Calculated properties

## ordered NiGe<sub>0.5</sub>Si<sub>0.5</sub> in Pmc2<sub>1</sub>, No. 26, -1.5% biaxial strain in the (001) plane
WC results
N(E) within ~0.2 eV of E<sub>F</sub>: 0.281 states/eV per atom
energy difference ΔE with respect to the unstrained lattice: 3.041 meV atom⁻¹
direction-averaged in-plane stress σ<sub>ip</sub> (positive for tension): -2.847 GPa

## InB<sub>3</sub>N<sub>2</sub>P<sub>2</sub> in P3m1, No. 156
PBE+D3(BJ) results
enthalpy of formation: -0.04 eV atom⁻¹

## Si7C in P-43m, -1.5% biaxial strain in the (001) plane
r2SCAN results
N(E) within ~0.2 eV of E<sub>F</sub>: 0.035 states/eV per atom
energy difference ΔE with respect to the unstrained lattice: 5.099 meV atom⁻¹
direction-averaged in-plane stress σ<sub>ip</sub> (positive for tension): -3.322 GPa

## w-aluminium nitride, -0.5% uniaxial strain along [0001]
PBEsol results
length of lattice vector a: 3.117 angstrom
length of lattice vector c: 4.959 angstrom
density: 3.263 g/cc
average nearest-neighbour interatomic distance: 1.890 angstrom
shortest Al–X distance (X in the first shell): 1.890 angstrom
d<sub>max</sub> from Al to its first coordination shell: 1.900 angstrom
experiment: unstrained AlN (P63mc): density 3.25 g/cm³ (ceramic); unstrained AlN (wurtzite, P63mc): a = 3.111, c = 4.978 Å (298 K)

## ZrReS<sub>4</sub> in P-6m2, No. 187, on the lattice of MoReS4
vdW-DF results
theoretical bandgap: 0.00 eV

## Sc3InN4 in C2/m, -1.5% biaxial strain in the (001) plane
PBEsol results
length of lattice vector a: 20.64 angstrom
lattice parameter b: 3.152 angstrom
length of lattice vector c: 5.584 angstrom
density: 5.616 g/cc
average nearest-neighbour interatomic distance: 2.213 angstrom
shortest Sc–X distance (X in the first shell): 2.180 angstrom

## lanthanum(III) oxide in P-4m2, No. 115
r2SCAN results
bulk modulus K: 95 GPa
experiment: La2O3 (P-3m1): bulk modulus 113 GPa (powder, high-pressure equation of state)

## face-centered cubic platinum
PBE results
N(E) within ~0.2 eV of E<sub>F</sub>: 1.893 states/eV per atom
mean Fermi velocity ⟨v<sub>F</sub>⟩: 4.097 10⁵ m/s
Hill-averaged shear modulus G<sub>H</sub>: 53.73 GPa
Hill Young's modulus E<sub>H</sub>: 150.4 GPa
stiffness matrix element C11: 308.8 GPa
stiffness matrix element C12: 220.9 GPa
experiment: shear modulus 62 GPa, Young's modulus 170 GPa (fcc), C11 346.7 GPa (cubic, single crystal), C12 251 GPa (fcc)

## NbSi<sub>5</sub>C<sub>5</sub>Sn in Pm, No. 6
PBE results
N(E) within ~0.4 eV of E<sub>F</sub>: 0.189 states/eV per atom

## t-tellurium
PET-MAD-S 1.6 (machine-learned potential) results
bulk modulus K: 18 GPa
experiment: bulk modulus 23 GPa (measurement temperature between 1 and 300 K)

## ordered Mg<sub>0.5</sub>Zn<sub>0.5</sub>O in P-6m2, No. 187, +1.6% uniaxial strain along [0001]
PBEsol results
theoretical lowest direct bandgap: 1.868 eV
experiment: Mg0.5Zn0.5O (alloy, P63mc): band gap 4.5 eV (film)

## WS2, sheet, +1.6% biaxial strain in its plane
Stillinger-Weber (force field) results
energy difference ΔE with respect to the unstrained lattice: 6.785 meV atom⁻¹
mean in-plane stress (σ<sub>xx</sub> + σ<sub>yy</sub>)/2 (negative in compression): 2.321 N/m